Simulation summary

| compound | symmetry | case | functional | remark | atomic volume [Å³ per atom] | observed |
|---|---|---|---|---|---|---|
| H8 Pb1 Si1 | Amm2, #38 | - | DFT-PBE | doubtful: it relaxed to a cell whose proportions differ from the given one's by over 8% | 10.7 | - |
| O3 Se1 Zn1 | Pbca, #61 | - | DFT-PBEsol | - | 13.4 | volume 13.40 Å³/atom (diffraction) |
| N7 Nb6 Ta1 | P-6m2, #187 | - | MACE-MPA-0 (machine-learned potential) | - | 10.9 | - |
| LiPNF | R3m | - | PBE+D3(BJ) | - | 11.1 | - |
| spinel FeIn2S4 | - | - | PET-OMat-S (machine-learned potential) | - | 21.7 | - |
| As1 In5 N1 P3 | Cm, #8 | - | DFT-PBE | - | 24.6 | - |
| Bi1 Ca2 | I4/mmm, #139 | - | PET-MAD-S 1.6 (machine-learned potential) | - | 32.9 | volume 30.71 Å³/atom (diffraction) |
| alpha-NaS | P-62m | - | PBE+D3 | - | 22.2 | NaS (R-3m): volume 26.23 Å³/atom (diffraction) |
| epsilon-TiH2 | I4/mmm, #139 | - | PET-OMat-S (machine-learned potential) | - | 7.2 | volume 7.25 Å³/atom (diffraction) |
| Hg2SSe | P3m1 | -1% biaxial strain in the (0001) plane | DFT (LDA) | - | 26.0 | - |
| A15 Ta3Au | - | - | EAM (force field) | - | 18.9 | volume 17.78 Å³/atom (diffraction) |
| Al3 Cu2 Ru1 | Fmm2, #42 | - | DFT-PBE | - | 14.1 | - |
| Pt1 Si1 | P63/mmc, #194 | - | revTPSS | - | 15.6 | Pt1 Si1 (Pnma): volume 14.79 Å³/atom (diffraction) |
| SnGe4Si7 | Cm | +1.5% uniaxial strain along [010] | DFT (r2SCAN) | - | 22.2 | - |
| Cs1 F3 Ti1 | Pm-3m, #221 | - | DFT-PBEsol | - | 15.5 | - |
| Ag2 Pt1 | Fm-3m, #225 | - | PET-OMAD-S (machine-learned potential) | - | 19.6 | - |
| Al2 Ga1 N3 | P3m1, #156 | (0001) in-plane biaxial strain of +2% | CHGNet 0.3.0 (machine-learned potential) | - | 11.3 | - |
| cadmoselite (CdSe) | - | - | DFT-PBEsol | - | 28.3 | volume 28.05 Å³/atom (diffraction) |
| As1 Ga3 P2 | P3m1, #156 | - | DFT-PBEsol | - | 20.9 | - |
| Cd1 S2 Te1 Zn2 | P3m1, #156 | (11-20) in-plane biaxial strain of -1% | Stillinger-Weber (force field) | - | 23.9 | - |
| zinc-blende GaAs | F-43m | - | DFT-PBEsol | - | 22.7 | volume 22.59 Å³/atom (diffraction) |
| C1 N5 Zr6 | C2/m, #12 | - | DFT-PBEsol | - | 12.0 | - |
| Ag1 Cl2 Cu1 | P4/mmm, #123 | - | DFT-PBE | - | 19.8 | - |
| Ga2 Lu1 Pd1 | Cmmm, #65 | - | DFT-PBE | - | 19.2 | - |
| BiO2 | P42/mnm | at 8 GPa | DFT (LDA) | - | 14.4 | BiO2 (P21/m) at ambient pressure: volume 23.80 Å³/atom (298 K, diffraction) |
| ordered In0.5Ga0.25Al0.25Sb | P-4m2, #115 | (001) in-plane biaxial strain of -1.2% | DFT-PBEsol | - | 31.3 | - |
| NaMgAs | P4/nmm | - | DFT-PBEsol | - | 22.8 | volume 23.18 Å³/atom (diffraction) |
| Cd1 O4 Sn1 Zn1 | Pmma, #51 | (001) in-plane biaxial strain of -1.6% | DFT-PBE | - | 13.2 | - |
| ordered Sn0.25Ge0.75 | P-3m1, #164 | (0001) in-plane biaxial strain of +1.6% | RPBE | - | 28.4 | - |
| ordered Mg0.25Cd0.25Zn0.5S | P3m1, #156 | uniaxially strained by -1.5% along [0001] | DFT-PBEsol | - | 21.2 | - |
| La1 Si2 Zn3 | P6/mmm, #191 | - | PET-MAD-S 1.6 (machine-learned potential) | - | 18.1 | - |
| ordered Ta0.5Nb0.5As0.375P0.625 | Pm, #6 | uniaxially strained by -0.8% along [100] | PET-MAD-S 1.6 (machine-learned potential) | - | 16.4 | - |